Simulation summary

At the optB88-vdW level, rock-salt NaF shows an incompressibility of 51 GPa. When it is measured, the bulk modulus is 46.5 GPa (ultrasonic).
At the r2SCAN+D3 level, fcc PdH shows an incompressibility of 196 GPa. When it is measured, the bulk modulus is 187 GPa (polycrystal, X-ray diffraction in a diamond anvil cell).
According to r2SCAN+U, Y$_3$Fe$_5$O$_{12}$ [Ia$\bar{3}$d] has an incompressibility of 165 GPa. Experiment gives it a bulk modulus of 163.97 GPa (garnet, cubic, 293 K, adiabatic, from single-crystal elastic constants, ultrasonic pulse).
According to rev-vdW-DF2, Ca2N [R-3m] has an incompressibility of 37 GPa. When Ca2N (R-3m) is measured, the bulk modulus is 45 GPa (synchrotron powder XRD in a diamond-anvil cell at room temperature).
According to r2SCAN+D3, orthorhombic CsPbBr3 [Pnma] has an incompressibility of 19 GPa. In experiments on it, the bulk modulus is 17.5 GPa (orthorhombic perovskite, 300 K, high-pressure synchrotron powder XRD).
According to PBEsol, Reuss's bound at 300 K, on the crystal relaxed again in that, cubic Sc$_2$O$_3$ [Ia$\bar{3}$] has an incompressibility of 172 GPa. When Sc2O3 (Ia-3) is measured, the bulk modulus is 188 GPa (isothermal).
At the B3LYP, Reuss's bound, as under hydrostatic pressure level, monoclinic CaSi$_2$O$_5$ shows an incompressibility of 167 GPa. Measurements on it find a bulk modulus of 178.2 GPa (titanite A2/a, isothermal, A2/a phase stable above about 0.2 GPa, K' fixed at 4, high-pressure X-ray diffraction).
At the r2SCAN+D3 level, Ti3GeC2 [P63/mmc] shows an incompressibility of 195 GPa. As measured, Ti3GeC2 (P63/mmc) has a bulk modulus of 197 GPa (powder, diamond-anvil X-ray diffraction).
According to PBE+D3, Eu3Fe5O12 [Ia-3d] has an incompressibility of 133 GPa. When Eu3Fe5O12 (Ia-3d) is measured, the bulk modulus is 155 GPa (garnet, single crystal, 298 K, from single-crystal stiffnesses).
At the DFT (r2SCAN) level, crednerite CuMnO$_2$ shows an incompressibility of 129 GPa. Measurements on it find a bulk modulus of 116 GPa (monoclinic distorted delafossite, powder, synchrotron XRD in diamond anvil cell).
According to RPBE, Reuss's bound, as under hydrostatic pressure, xenotime HoPO$_4$ has an incompressibility of 114 GPa. Experiment gives it a bulk modulus of 152 GPa (zircon, single crystal, 300 K, high-pressure single-crystal XRD).
According to rVV10, layered LiCoO2 [R-3m] has an incompressibility of 147 GPa. As measured, it has a bulk modulus of 149.2 GPa.
At the RPBE level, magnesite (MgCO3) [R-3c] shows an incompressibility of 92 GPa. Experiment gives it a bulk modulus of 117 GPa (magnesite, single crystal, high-pressure single-crystal XRD).
According to RPBE, chalcopyrite CuAlS$_2$ has an incompressibility of 71 GPa. Experiment gives it a bulk modulus of 99 GPa (300 K, X-ray diffraction under pressure).
At the revTPSS level, chalcopyrite ZnGeAs2 [I-42d] shows an incompressibility of 65 GPa.
At the LAK level, CsCl-type TmZn shows an incompressibility of 69 GPa. When it is measured, the bulk modulus is 70.7 GPa (300 K).